Crystal; Symmetry; System; Functional; Result; experimental value
ScPdZn; Cmcm; -; DFT-r2SCAN; volume 17.0 Å³ per atom; -
cinnabar-type mercury selenide(101̄0) surface; -; 6.2 Å film; DFT-r2SCAN; "mean distance to the nearest neighbour 2.515 Å; distance between the film's outermost nuclei 4.569 Å; shortest distance between two atoms 2.493 Å"; -
tetragonal zirconium oxysulfide(100) surface; No. 129; 19.9 Å film; DFT-PBE; ionization potential 5.85 eV; -
Zn₂NCl; No. 160; atomically thin sheet, 2 layers; PBE+D3(BJ); "mean distance to the nearest neighbour 2.052 Å; height between the outermost atoms 9.983 Å; mean spacing of the layers 6.491 Å"; -
Mg3Zn5O8; Cm; Ag substituting for Zn (site 4 of 4), 1 in 10; DFT-r2SCAN; "lattice constant a 10.44 Å; lattice constant b 6.532 Å; lattice constant c 5.649 Å; mean distance from the doped site to its 4 nearest neighbours 2.208 Å; change in volume per atom 1.898 %"; -
c-zirconia; -; -; DFT-PBEsol; bulk modulus 254 GPa; ZrO2 (cubic, Fm-3m): bulk modulus = 239 GPa (film, nanostructure, nanocrystalline, 5-10 nm grains, stabilizer-free, derived from indentation, nanoindentation)
SiO2; I41/amd; (100) surface, 3.5 Å film; DFT-PBE; calculated smallest direct gap 5.064 eV; bulk SiO2 (P42/mnm): optical gap = 8.75 eV (single crystal, 290 K, optical absorption threshold)
monoclinic CoGe; C2/m; -; DFT-PBE; density of states within about 0.2 eV of the Fermi level 0.556 states/eV per atom; -
aluminum vanadium selenide AlVSe₄; No. 82; neutral vanadium on the Al site, under +1.2% of biaxial strain in the (001) plane, 30-atom cell; DFT (LDA); "net spin moment of the cell 2 μB; largest spin moment on one atom 0.824 μB"; -
Ta2O5; Cmmm; Ti substituting for Ta, under +0.8% of biaxial strain in the (001) plane, 1 in 12; DFT-PBE; "calculated widest gap near the Fermi level 2.146 eV; calculated gap between filled and empty levels 0.000 eV"; undoped Ta2O5 (phase not stated): band gap = 4.2 eV (300 K)
MoNbTe4; P-6m2; neutral Nb vacancy, 24-atom cell; DFT-r2SCAN; density of states within about 0.4 eV of the Fermi level 0.293 states/eV per atom; -
BiSb₃S₂Te₄; No. 1; neutral Te on the S site (3-fold site), 30-atom cell; PBE0; "calculated widest gap near the Fermi level 0.983 eV; calculated gap between filled and empty levels 0.983 eV"; -
anti-NiAs-type niobium nitride(101̄0) surface; -; 7.7 Å film; DFT-PBE; work function 3.47 eV; NbN (phase not stated): work function = 3.92 eV
delta-Al3Ni2; P-3m1; (0001) surface, 4.9 Å film; PET-OMat-S (machine-learned potential); surface energy 1.58 J/m²; -
WMoTe4; P21/m; P substituting for Te (site 4 of 4), 3.12% P; PBE+D3(BJ); density of states within about 0.4 eV of the Fermi level 0.327 states/eV per atom; -
PtIrGeSi(100) surface; No. 31; 3.6 Å film; PET-OMAD-S (machine-learned potential); surface energy 1.32 J/m²; -